hexagonal NbMo2VS8 (space group P-6m2, No. 187) | PBE+D3(BJ) | mass per unit volume 4.712 g/cm³ | nearest-neighbor distance averaged over all atoms 2.401 Å | cell parameter a 3.186 Å | c-axis lattice parameter 23.75 Å | avg. NN distance at the V site (6 neighbors) 2.354 Å
orthorhombic WMoN2 (space group Pmma, No. 51) | DFT (PBEsol) (remark: doubtful: the cells may differ in a second way, such as a distortion that only some of them made, so their differences needn't come from the stated change) | mass per unit volume 12.96 g/cm³ | nearest-neighbor distance averaged over all atoms 2.158 Å
VIr3 (space group Pm-3m) | DFT (PBEsol) | mass per unit volume 19.05 g/cm³ | nearest-neighbor distance averaged over all atoms 2.684 Å | cell parameter a 3.796 Å | avg. NN distance at the Ir site (12 neighbors) 2.684 Å; vs measured: a = 3.81 Å (diffraction)
tetragonal Ti2Ru4RhAl3 (space group P4mm, No. 99) | DFT (PBEsol) | mass per unit volume 8.323 g/cm³ | nearest-neighbor distance averaged over all atoms 2.589 Å | cell parameter a 3.021 Å | c-axis lattice parameter 14.95 Å | avg. NN distance at the Rh site (14 neighbors) 2.800 Å
hexagonal InSe (space group P6_3/mmc, No. 194) | PBE+D3(BJ) | mass per unit volume 6.423 g/cm³ | nearest-neighbor distance averaged over all atoms 2.934 Å | cell parameter a 3.993 Å | c-axis lattice parameter 7.257 Å | minimum nearest-neighbour distance for In 2.934 Å; vs measured: InSe (phase not stated): density 5560 kg/m³
hexagonal InGa2P3 (space group P6_3mc, No. 186) | DFT (PBE) | mass per unit volume 4.239 g/cm³ | nearest-neighbor distance averaged over all atoms 2.416 Å | cell parameter a 3.985 Å | c-axis lattice parameter 19.78 Å | avg. NN distance at the P site (4 neighbors) 2.453 Å
tetragonal Sr2RhO4 (space group I4/mmm, No. 139) | DFT (PBEsol) | mass per unit volume 6.040 g/cm³ | nearest-neighbor distance averaged over all atoms 2.101 Å | cell parameter a 3.870 Å | c-axis lattice parameter 12.56 Å | avg. NN distance at the Rh site (6 neighbors) 1.969 Å; vs measured: a = 3.85, c = 12.9 Å (K2MgF4 type)
orthorhombic SrPbZr2O6 (space group Pmm2, No. 25) | DFT (PBE) | mass per unit volume 6.420 g/cm³ | nearest-neighbor distance averaged over all atoms 2.162 Å | cell parameter a 4.158 Å | b-axis lattice constant 8.349 Å | c-axis lattice parameter 4.272 Å | avg. NN distance at the Sr site (12 neighbors) 2.951 Å
trigonal Cd6S3Se2Te (space group P3m1, No. 156) | DFT (PBE) | mass per unit volume 5.048 g/cm³ | nearest-neighbor distance averaged over all atoms 2.620 Å | cell parameter a 4.336 Å | c-axis lattice parameter 21.34 Å | avg. NN distance at the Cd site (4 neighbors) 2.663 Å
rhombohedral LiAsF6 (space group R-3, No. 148), under biaxial strain of -1.6% in the (0001) plane | r2SCAN meta-GGA (remark: doubtful: the pseudopotential, basis or grid may have caused an error) | mass per unit volume 3.704 g/cm³
orthorhombic WMo (space group Cmmm, No. 65) | DFT (PBEsol) | mass per unit volume 14.98 g/cm³ | nearest-neighbor distance averaged over all atoms 2.719 Å | cell parameter a 3.139 Å | b-axis lattice constant 4.440 Å | c-axis lattice parameter 4.450 Å | minimum nearest-neighbour distance for W 2.719 Å
Zr3SnO8 (space group Immm) | r2SCAN meta-GGA | mass per unit volume 5.671 g/cm³ | nearest-neighbor distance averaged over all atoms 2.081 Å | cell parameter a 6.492 Å | b-axis lattice constant 6.831 Å | c-axis lattice parameter 6.871 Å | avg. NN distance at the Zr site (6 neighbors) 2.105 Å
WSeTe (space group Cmc21) | rev-vdW-DF2 | mass per unit volume 9.449 g/cm³ | nearest-neighbor distance averaged over all atoms 2.616 Å
tetragonal Bi2LuAlO6 (space group P4/mmm, No. 123) | DFT (PBE) | mass per unit volume 9.076 g/cm³ | nearest-neighbor distance averaged over all atoms 2.107 Å | cell parameter a 4.086 Å | c-axis lattice parameter 7.847 Å | avg. NN distance at the Lu site (6 neighbors) 2.076 Å
KPCO (space group R3m) | DFT (PBEsol) | mass per unit volume 1.539 g/cm³ | nearest-neighbor distance averaged over all atoms 1.728 Å | cell parameter a 4.793 Å | avg. 1NN shell distance (P site) 1.600 Å
tetragonal AgF (space group I4/mmm, No. 139) | r2SCAN+D3(BJ) | mass per unit volume 6.972 g/cm³ | nearest-neighbor distance averaged over all atoms 2.370 Å | cell parameter a 3.346 Å | c-axis lattice parameter 10.79 Å | avg. 1NN shell distance (Ag site) 2.370 Å; vs measured: AgF (Fm-3m): density 7.076 g/cm³ (293 K)
tetragonal WMoNbO9 (space group P4mm, No. 99) | DFT (PBEsol) | mass per unit volume 5.027 g/cm³ | nearest-neighbor distance averaged over all atoms 1.859 Å | cell parameter a 3.811 Å | c-axis lattice parameter 11.75 Å | avg. NN distance at the Nb site (6 neighbors) 1.972 Å
trigonal Sn2C (space group P3m1, No. 156) | DFT (PBEsol) | mass per unit volume 6.834 g/cm³ | nearest-neighbor distance averaged over all atoms 2.311 Å | cell parameter a 3.504 Å | c-axis lattice parameter 22.80 Å | avg. 1NN shell distance (Sn site) 2.511 Å
cubic RuRhAl2 (space group Fm-3m, No. 225) | DFT (PBEsol) | mass per unit volume 8.174 g/cm³ | nearest-neighbor distance averaged over all atoms 2.572 Å | cell parameter a 5.940 Å | avg. NN distance at the Rh site (8 neighbors) 2.572 Å
rhombohedral Mn2Co4GaSn (space group R-3m, No. 166) | DFT (PBEsol) | mass per unit volume 9.226 g/cm³ | nearest-neighbor distance averaged over all atoms 2.426 Å | cell parameter a 4.076 Å | c-axis lattice parameter 20.04 Å | avg. NN distance at the Sn site (8 neighbors) 2.532 Å
FeMn2 (space group P-3m1) | DFT (PBE) (remark: doubtful) | mass per unit volume 8.686 g/cm³ | nearest-neighbor distance averaged over all atoms 2.459 Å | cell parameter a 2.461 Å | c-axis lattice parameter 6.042 Å | avg. NN distance at the Mn site (12 neighbors) 2.464 Å
LaIr3Si2 (space group P6/mmm) | DFT (PBEsol) | mass per unit volume 12.88 g/cm³ | nearest-neighbor distance averaged over all atoms 2.575 Å | cell parameter a 5.595 Å | c-axis lattice parameter 3.669 Å | avg. NN distance at the Ir site (4 neighbors) 2.444 Å
Pb2HgSeTe2 (space group P3m1) | DFT (PBEsol) | mass per unit volume 6.684 g/cm³ | nearest-neighbor distance averaged over all atoms 2.885 Å | cell parameter a 4.555 Å | c-axis lattice parameter 13.12 Å | avg. NN distance at the Pb site (4 neighbors) 3.067 Å
Tl2Ga2SeTe3 (space group Fmm2) | DFT (PBEsol) | mass per unit volume 7.342 g/cm³ | nearest-neighbor distance averaged over all atoms 2.746 Å | cell parameter a 6.668 Å | b-axis lattice constant 11.63 Å | c-axis lattice parameter 11.78 Å | avg. NN distance at the Tl site (10 neighbors) 3.463 Å